DFT results

Within LDA, Ta2O5 (#65) (uniaxially strained by +3% along [001]) is found to have an atomic volume of 13.8 Å³ per atom. Measurements on unstrained Ta2O5 (Pmmm) find a volume of 12.73 Å³/atom (diffraction).

Within PBEsol, TiHfPb2O6 (#123) is found to have a m_e* of 0.26 m₀.

Within PBE, Cs2RbBiF6 (Fm-3m) (+0.8% biaxial strain in the (001) plane) is found to have a calculated bandgap energy of 4.70 eV.

SnTi2SiO8 (#47) (at 4 gigapascals) was studied in r²SCAN, where its m_e* equals 0.92 m₀.

Within PBEsol, a sheet of TaWS4 (+1.5% biaxial strain in its plane) is found to have a lowest ω_opt(Γ) (< 0 if imaginary) of 112.2 1/cm.

Within RPBE, Ni3CoSi8 (#47) (remark: doubtful) is found to have a D(E) averaged from about 0.4 eV below to about 0.4 eV above E_F of 0.186 states/eV per atom.

LiNa3Cl3I (#160) (biaxially strained by +2% in the (0001) plane) was studied in PBEsol, where its atomic volume equals 23.7 Å³ per atom.

Within PBE, Ta3Ge2Si4 (#5) is found to have a calculated bandgap energy of 0.00 eV.

Within LDA, a nanosheet of ordered Hf0.5Zr0.5Se2 (uniaxial ε = +2% along the shortest lattice translation) is found to have a unit-cell edge length a of 3.769 Å, a cell parameter along the b axis of 6.358 Å, a mean nearest-neighbor separation of 2.637 Å, a vertical distance between the top and bottom atoms of 3.105 Å, a min. Se–1NN distance of 2.627 Å and a maximum distance from Se to its first-shell neighbors of 2.661 Å.

Within PBEsol, SiGe5N8 (Pm) (+2.25% shear strain between [010] and [001]) (remark: doubtful) is found to have a hole effective mass m_h* harmonically averaged over directions of 5.998 m₀.

In5Cl9 (#167) (at 6 gigapascals) was studied in r²SCAN, where its m_e* equals 0.48 m₀.

Cs6Cr2O5 (Cm) (+1% uniaxial strain along [100], other dimensions held) was studied in PBE, where its mean nearest-neighbor separation equals 2.398 Å, its min. Cr–1NN distance equals 1.786 Å and its maximum distance from Cr to its first-shell neighbors equals 1.858 Å.

ordered AlP0.8As0.2 (#44) (uniaxially strained by -1% along [100]) was studied in PET-MAD-S 1.6 (machine-learned potential), where its energy relative to the unstrained structure equals 0.809 meV/atom and its axial stress under uniaxial loading (tensile positive) equals -1.240 GPa.

Within PBE+D3(BJ), β-ReCl4 (P2/c) (+2% uniaxial strain along [001]) is found to have a unit-cell edge length a of 6.094 Å, a c-axis length of 12.37 Å, a theoretical density of 4.480 g cm⁻³, a mean nearest-neighbor separation of 2.339 Å, a min. Cl–1NN distance of 2.276 Å and a maximum distance from Cl to its first-shell neighbors of 2.462 Å. Measurements on ReCl4 (P2/c) find a = 6.362, b = 6.273, c = 12.165 Å (X-ray diffraction, on the paper's own axes).

InBN2 (#156) was studied in PBE (remark: doubtful: it includes the strain energy of another functional's geometry), where its formation energy from the elements equals 0.24 eV/atom.

HfZrTi2O8 (C2/m) was studied in PBE, where its calculated smallest direct gap equals 2.355 eV.

Ga3P2As (#44) was studied in HSE06@PBE, where its calculated smallest direct gap equals 2.222 eV.

Within PET-OMAD-S (machine-learned potential), ordered Hf0.5Ti0.5Si (#11) (uniaxially strained by -0.8% along [100]) is found to have an energy relative to the unstrained structure of 0.827 meV/atom and an axial stress under uniaxial loading (tensile positive) of -2.160 GPa.

tetragonal ZrO2 was studied in PET-OMat-S (machine-learned potential), where its atomic volume equals 11.6 Å³ per atom. Measurements on it find a volume of 11.13 Å³/atom (diffraction).

Ca3Hf3Al2C2 (P-4m2) (+0.5% uniaxial strain along [110]) was studied in PBE, where its atomic volume equals 20.6 Å³ per atom.

ZrSSe (#156) was studied in PBE+D3(BJ), where its bulk modulus equals 36 GPa.

Heusler InAg2Li (uniaxially strained by -1% along [111]) was studied in PBE, where its D(E) averaged from about 0.2 eV below to about 0.2 eV above E_F equals 0.288 states/eV per atom, its Fermi-surface average of v_F equals 12.15 10⁵ m/s, its energy relative to the unstrained structure equals 0.606 meV/atom and its axial stress under uniaxial loading (tensile positive) equals -1.135 GPa.

ZnAl2P2I2 (P1) was studied in PET-MAD-S 1.6 (machine-learned potential), where its G_VRH equals 17.10 GPa, its E_Hill equals 41.89 GPa, its maximum zone-centre vibrational frequency of the computational cell equals 494.2 1/cm, its relative energy vs. the C2 ordering with 50% heteroatomic pairs equals 5.121 meV/atom, its Poisson's ratio ν_H in the Hill approximation equals 0.225 and its longitudinal wave velocity of the polycrystalline aggregate equals 3.585 km/s.

MoTi3Si4 (#6) was studied in PET-MAD-S 1.6 (machine-learned potential), where its G_VRH equals 100.0 GPa and its E_Hill equals 247.3 GPa.

Ga2TeSe (P3m1) was studied in PBE+D3(BJ), where its formation energy from the elements equals -0.41 eV/atom.

PbGeO2 (#129) was studied in MACE-MPA-0 (machine-learned potential) (remark: doubtful: it includes the strain energy of another functional's geometry), where its formation energy from the elements equals -1.14 eV/atom.

Within PBE, Ni4VAs2 (#136) is found to have a formation energy from the elements of -0.21 eV/atom.

Within PBEsol, Ba2TiSnO6 (P4/mmm) (+1% uniaxial strain along [001]) is found to have a calculated smallest direct gap of 2.897 eV.

HgAsNI2 (#38) (at 1.5 gigapascals) was studied in rev-vdW-DF2, where its maximum distance from Hg to its first-shell neighbors equals 2.127 Å and its ΔV/V equals -9.857 %.

ordered Sn0.125Si0.875 (#215) (biaxially strained by -1% in the (001) plane) was studied in PET-OMAD-S (machine-learned potential), where its atomic volume equals 21.3 Å³ per atom.

Within LDA, ordered CdS0.625Se0.375 (#6) (uniaxially strained by -0.5% along [001]) is found to have an atomic volume of 25.2 Å³ per atom.

Within SevenNet-0 (machine-learned potential), damiaoite (In2Pt) (at 3 gigapascals) is found to have a lowest ω_opt(Γ) (< 0 if imaginary) of 114.3 1/cm.